First-principles data

ordered CdS0.5Se0.25Te0.25 [P3m1] by MACE-MPA-0 (machine-learned potential) → elastic constant C44 11.96 GPa, Hill-averaged Poisson ratio 0.352, isotropic aggregate VP 3.423 km s⁻¹, transverse sound velocity vt of the polycrystalline aggregate 1.636 km s⁻¹, θD from elastic constants 176.6 K
Ta5NbN6 [Pmm2] by revTPSS → density of states within about 0.4 eV of the Fermi energy 0.067 states/eV per atom
MoSeTe [P-6m2] by PBE (remark: doubtful: it includes the strain energy of another functional's geometry) → heat of formation -0.43 eV atom⁻¹
PbCaTi2O6 [P4/mmm] by PBE → crystal density 6.037 g cm⁻³, average nearest-neighbor distance 2.110 Å, a 3.921 Å, c-axis length 7.855 Å, ⟨d⟩ from the Pb site to its 12 NNs 2.817 Å
GeSc4Te7 [P-3m1] by PBEsol (remark: doubtful: it includes the strain energy of another functional's geometry) → heat of formation -1.01 eV atom⁻¹
LaAg3Si2 [P6/mmm] by PBE → density of states within about 0.2 eV of the Fermi energy 0.484 states/eV per atom
HgCuSTe [R3m] by LDA → density of states within about 0.2 eV of the Fermi energy 0.610 states/eV per atom
CoV2RuO6 [R3], +2% biaxial strain in the (0001) plane by r2SCAN (remark: doubtful: the run may have ended in a false, metastable or unconverged electronic or spin state) → average volume per atom 9.8 Å³ per atom
ordered InAl0.5Ga0.5O3 [R3] by MACE-MPA-0 (machine-learned potential) → average volume per atom 11.0 Å³ per atom
BaMoSb2 [I4/mmm] by PBEsol (remark: doubtful) → density of states within about 0.2 eV of the Fermi energy 0.558 states/eV per atom
RuCoNiPdSi8 [R3m] by r2SCAN+rVV10 → average volume per atom 13.9 Å³ per atom
ordered AlP0.25As0.75 [R3m], ε_biax = +1.5% in the (0001) plane by r2SCAN → calculated bandgap 1.72 eV
CrSeTe [P3m1], [0001], [11-20] shear strain component = +2.25% by PBEsol → net magnetization 0.78 μ_B/atom
Zn5Sn [R32] by PBE → heat of formation 0.09 eV atom⁻¹
scandium orthotantalate (ScTaO4) [P-4m2], at 2.5 GPa by PBEsol → volumetric change -1.251 %
α-sodium aluminum dioxide by PBE → elastic constant C33 255.2 GPa, elastic constant C44 66.01 GPa, Hill-averaged Poisson ratio 0.218, isotropic aggregate VP 8.572 km s⁻¹, transverse sound velocity vt of the polycrystalline aggregate 5.147 km s⁻¹, θD from elastic constants 793.3 K
Sr2RuSnO6 [I4/m], -1.6% strain applied along the [001] axis by PBE → average strain perpendicular to the loading direction 0.529 %
InAlBi2 [Amm2] by r2SCAN → lowest q = 0 optical phonon frequency ν_opt (minus sign if imaginary) 35.26 cm⁻¹
4H-carborundum, at 2.5 GPa by PBEsol (remark: without LO-TO splitting) → highest Γ-point phonon frequency 915 cm⁻¹; vs measured: SiC (3C (zinc blende), F-43m) at ambient pressure: highest zone-centre phonon 797.5 cm⁻¹ (292 K, FTIR reflectance)
ordered Cd0.5Zn0.5Ga2O4 [F-43m] by PBEsol → Hill-averaged Poisson ratio 0.339, isotropic aggregate VP 6.465 km s⁻¹, transverse sound velocity vt of the polycrystalline aggregate 3.194 km s⁻¹, θD from elastic constants 480.3 K
ordered In0.25Ga0.25Al0.5P [Pmm2] by LDA → average volume per atom 21.0 Å³ per atom
titanium monoarsenide (TiAs) [P6_3/mmc], -0.5% strain applied along the [1-100] axis by PBEsol → density of states within about 0.2 eV of the Fermi energy 0.461 states/eV per atom
Al3As2Sb [P3m1] by PET-OMat-S (machine-learned potential) → modulus of rigidity (Hill average) 34.33 GPa, Young's modulus E in the Hill approximation 86.18 GPa, elastic constant C11 107.8 GPa, elastic constant C12 34.93 GPa, elastic constant C13 29.93 GPa, elastic constant C33 123.1 GPa
quartz-type gallium(III) phosphate, -1.5% strain applied along the [11-20] axis by PBE → average volume per atom 13.5 Å³ per atom; vs measured: unstrained GaPO4 (P3121): volume 12.74 Å³/atom (293 K, diffraction)
Pb2ZrHfO6 [P4mm], -0.5% biaxial strain in the (001) plane by MACE-MPA-0 (machine-learned potential) → average volume per atom 14.8 Å³ per atom
ordered KTa0.5Nb0.5O3 [P4mm], ε_biax = +1% in the (001) plane by PBE → a 4.052 Å, c-axis length 8.132 Å, crystal density 5.574 g cm⁻³, average nearest-neighbor distance 2.135 Å, minimum first-shell distance around Nb 1.892 Å, longest Nb bond length in the first coordination shell 2.170 Å
Mg2Cd2Zn3O7 [R3m], +2.4% biaxial strain in the (0001) plane, other dimensions held by PBE → strain energy per atom 10.64 meV/atom, average in-plane stress (tensile positive) 5.232 GPa
ordered Hf0.5Zr0.5O2 [P-4m2], -0.5% strain applied along the [001] axis by PBEsol → calculated Eg^dir 4.255 eV
ordered SnS1.5Se0.5 [P3m1], ε_biax = -1% in the (0001) plane by PBE+D3(BJ) → electron effective mass 0.33 m0
WZrS2Se2 [P3m1] by LDA (remark: doubtful: it includes the strain energy of another functional's geometry) → heat of formation -1.00 eV atom⁻¹
IrAl2 [P4/mmm], +1.5% axial strain along [110] at fixed cross-section by RPBE → lowest q = 0 optical phonon frequency ν_opt (minus sign if imaginary) 176.7 cm⁻¹
VPt2Se6 [P-3m1] by PBEsol → density of states within about 0.2 eV of the Fermi energy 0.404 states/eV per atom, spin polarization near EF 67.53 %, maximum site-projected spin moment 1.427 Bohr magnetons